DFT results

Within HSE, an ordered SrMg0.5Zn0.5(110) slab (P4/mmm) (film thickness 8.2 Å) (remark: doubtful: it includes the strain energy of another functional's geometry) is found to have a surface energy of 0.51 J/m².
The (100) surface of KBH4 (P42/nmc) (11.6 Å film) was studied in HISS, where its conduction band minimum below the vacuum level equals 0.84 eV.
Within MS-B86bl, the (11-20) surface of SrBeAsH (P3m1) (5.9 Å film) is found to have a conduction band minimum below the vacuum level of 2.60 eV.
Within MS-PBEl, Ga4NP2Sb (P3m1) is found to have an electronic DOS in a window of about ±0.4 eV centered on the Fermi energy of 0.108 states/eV per atom.
W8Nb (I4/mmm) was studied in GGA-PBEsol (remark: without LO-TO splitting), where its ω_max(Γ) equals 254 cm^-1.
Within DD-PBE0, Zr_Ca in powellite (MoCaO4) (substituted fraction x = 1/4) is found to have a theoretical largest gap near EF of 2.675 eV, a theoretical energy separation between the highest filled and lowest empty states of 2.040 eV and a net spin magnetic moment per cell of 2 μB. As measured, undoped MoCaO4 (tetragonal scheelite, I41/a) has a band gap of 3.79 eV (powder, UV-vis diffuse reflectance).
Within optB86b-vdW, Mn2AgAsTe4 (I-42m) (remark: not the ground state; doubtful: it includes the strain energy of another functional's geometry) is found to have a ΔHf of 0.12 eV per atom.
The (110) surface of Hf2NiC (Cmcm) (9.8 Å film) was studied in HISS (remark: doubtful: it includes the strain energy of another functional's geometry), where its surface energy equals 2.83 J/m².
Within LDA, AuCo2Sc5 (Fmmm) is found to have an electronic DOS in a window of about ±0.4 eV centered on the Fermi energy of 1.118 states/eV per atom.
a Li2Ba2SbBi(11-20) slab (P-6m2) (film thickness 9.8 Å) was studied in PET-OMat-S (machine-learned potential), where its surface energy equals 0.54 J/m².
Within HSE, Sc2HfP2 (P4/mbm) (remark: doubtful: it includes the strain energy of another functional's geometry) is found to have a ΔHf of -1.31 eV per atom.
The (110) surface of Zr2AgIn (P4/mmm) (4.4 Å film) was studied in HLE17, where its electronic DOS in a window of about ±0.2 eV centered on the Fermi energy equals 1.792 states/eV per atom.